As measured, unstrained LaRu3Si2 (P63/m) has a volume of 16.55 Å³/atom (diffraction). Within PBE, LaRu3Si2 [P6/mmm] (-1.5% uniaxial strain along [0001]) is found to have a volume of 16.9 Å³/atom.
Experiment gives CuSO4 (Pnma) at ambient pressure a volume of 11.27 Å³/atom (100 K, diffraction). Within PBEsol, CuSO4 [F-43m, no. 216] (under 1.5 GPa) is found to have a volume of 19.5 Å³/atom.
NbTi2N3 [Immm, no. 71] was studied in PET-MAD-S 1.6 (machine-learned potential), where its volume equals 9.9 Å³/atom.
Mo2SSe2Te [P3m1, no. 156] (-1.5% (0001) biaxial strain) was studied in PET-MAD-S 1.6+D3(BJ) (machine-learned potential), where its energy relative to the unstrained cell equals 5.479 meV/atom and its mean in-plane stress, positive in tension equals -2.885 GPa.
WHf3Si8 [Amm2, no. 38] was studied in PET-OMat-S (machine-learned potential), where its shear modulus (Hill average) equals 68.74 GPa, its Young's modulus (Hill average) equals 175.7 GPa, its Poisson's ratio (Hill average) equals 0.278, its longitudinal speed of sound in a polycrystal equals 5.208 km/s, its transverse speed of sound in a polycrystal equals 2.888 km/s and its elastic Debye temperature equals 381.3 K.
Within LDA, Ge3Si3N8 [C2] is found to have a volume of 10.3 Å³/atom.
Si5C4Ge [Imm2, no. 44] was studied in PET-OMat-S (machine-learned potential), where its elastic Debye temperature equals 849.3 K.
Within SevenNet-0+D3(BJ) (machine-learned potential), MgNaHCl2 [P2/m, no. 10] is found to have a formation energy of -1.41 eV/atom.
Within AM05, Zr2LaCsSe6 [P-6m2, no. 187] is found to have a calculated band gap of 0.00 eV.
W2C [P-31m] was studied in PET-OMAD-S (machine-learned potential), where its volume equals 12.4 Å³/atom.
SiSn [Fmmm, no. 69] (-1.2% (010) biaxial strain) was studied in PBEsol, where its lattice constant a equals 4.082 Å, its lattice constant b equals 10.05 Å, its lattice constant c equals 10.86 Å, its density equals 4.375 g/cm³, its mean distance to the nearest neighbour equals 2.501 Å and its shortest distance from Sn to its first shell of neighbours equals 2.606 Å.
Within LAK, Tl4Pt [Im-3m, no. 229] (under 3 GPa) is found to have a density of states within about 0.2 eV of the Fermi level of 0.634 states/eV per atom.